DFT results

tetragonal BaCaO6Ti2 (No. 123) by SevenNet-l3i5 (machine-learned potential) -> cell volume per atom 12.4 Å³/atom
monoclinic AlCl3 (No. 12), (001) biaxial strain, ε = -1.2% by PBE+D3(BJ) -> cell volume per atom 22.0 Å³/atom; vs experiment: unstrained AlCl3 (C2/m): volume 22.09 Å³/atom (diffraction)
trigonal Ga2InO6Y (No. 164), (0001) biaxial strain, ε = -1.5% by PBEsol -> cell volume per atom 11.8 Å³/atom
trigonal CGe2Si (No. 156) by GFN1-xTB (tight binding) -> cell volume per atom 18.8 Å³/atom
triclinic CaNa2O4Zr (No. 1) by MACE-MPA-0+D3(BJ) (machine-learned potential) -> cell volume per atom 13.0 Å³/atom
B2 AlRu by r2SCAN -> cell volume per atom 13.3 Å³/atom; vs experiment: volume 13.39 Å³/atom (diffraction)
monoclinic GeN4Si2 (No. 6), (001) biaxial strain, ε = +2.4% by PBEsol -> cell volume per atom 11.4 Å³/atom
AsGa by PBE+D3(BJ) -> cell volume per atom 22.9 Å³/atom; vs experiment: volume 22.59 Å³/atom (diffraction)
4H-MnO3Sr, +2.4% [1-100] uniaxial strain by PBEsol (remark: not the ground state) -> cell volume per atom 11.7 Å³/atom; vs experiment: unstrained MnO3Sr (P63/mmc): volume 11.64 Å³/atom (diffraction)
InSn (Pm-3m) by SCAN -> cell volume per atom 26.7 Å³/atom
monoclinic BaSb2 (No. 11), (001) biaxial strain, ε = -1.5% by LDA -> cell volume per atom 32.8 Å³/atom
orthorhombic NbO4Ru (No. 65) by LDA -> cell volume per atom 10.8 Å³/atom
C (Fd-3m), -3% biaxial strain in the (001) plane by PBE -> cell volume per atom 5.4 Å³/atom; vs experiment: unstrained C (Fd-3m): volume 5.67 Å³/atom (323 K, diffraction)
orthorhombic Pb5S2Se3 (No. 71), at a pressure of 0.5 GPa by PBEsol -> cell volume per atom 27.0 Å³/atom
MgSn2CdS4 (Cmmm), at 4 GPa by r2SCAN -> cell volume per atom 20.6 Å³/atom
rhombohedral Na2NbO6Ta (No. 148) by LDA -> cell volume per atom 11.5 Å³/atom
monoclinic InSb3Se2Te4 (No. 8) by PBE+D3(BJ) -> cell volume per atom 29.3 Å³/atom
Hf2WVO8 (C2/m), -2% biaxial strain in the (001) plane by MACE-MPA-0 (machine-learned potential) -> cell volume per atom 12.1 Å³/atom
anti-Ruddlesden-Popper Ca4OSb2 by r2SCAN+rVV10 -> cell volume per atom 25.2 Å³/atom; vs experiment: volume 25.53 Å³/atom (diffraction)
CdZrO3 (R3c), -1.5% uniaxial strain along [1-100] by MACE-MPA-0 (machine-learned potential) -> cell volume per atom 13.5 Å³/atom
cubic BaMo2O6Sr (No. 225) by PBEsol -> cell volume per atom 12.7 Å³/atom
tetragonal HfO8TiZr2 (No. 111) by MACE-MPA-0 (machine-learned potential) -> cell volume per atom 11.2 Å³/atom
monoclinic N2SrZn2 (No. 10) by PBEsol -> cell volume per atom 14.5 Å³/atom
tetragonal O2Si (No. 92), at a pressure of 4 GPa by optB86b-vdW -> cell volume per atom 11.8 Å³/atom; vs experiment: O2Si (P41212) at ambient pressure: volume 14.11 Å³/atom (10 K, diffraction)
HfWO4 (Pc) by PBE -> cell volume per atom 11.0 Å³/atom
RuRhGa2 (Fm-3m) by WC -> cell volume per atom 13.4 Å³/atom
Mn3Ga (Pm-3n) by revPBE (remark: doubtful) -> cell volume per atom 11.9 Å³/atom
rhombohedral CrGeTe3 (No. 148) by PBE+D3(BJ) -> cell volume per atom 26.5 Å³/atom; vs experiment: volume 27.36 Å³/atom (270 K, diffraction)
monoclinic Cu5Pt (No. 12), +0.5% [001] uniaxial strain by r2SCAN -> cell volume per atom 12.2 Å³/atom
orthorhombic HfO4Si (No. 65) by SevenNet-0 (machine-learned potential) -> cell volume per atom 10.3 Å³/atom; vs experiment: HfO4Si (I41/amd): volume 10.73 Å³/atom (diffraction)
triclinic GeMg4N8Si2Sn (No. 1), +2% [001] uniaxial strain by MACE-MPA-0 (machine-learned potential) -> cell volume per atom 12.1 Å³/atom
orthorhombic As2Nb3Si4 (No. 21) by PET-OMat-S (machine-learned potential) -> cell volume per atom 15.5 Å³/atom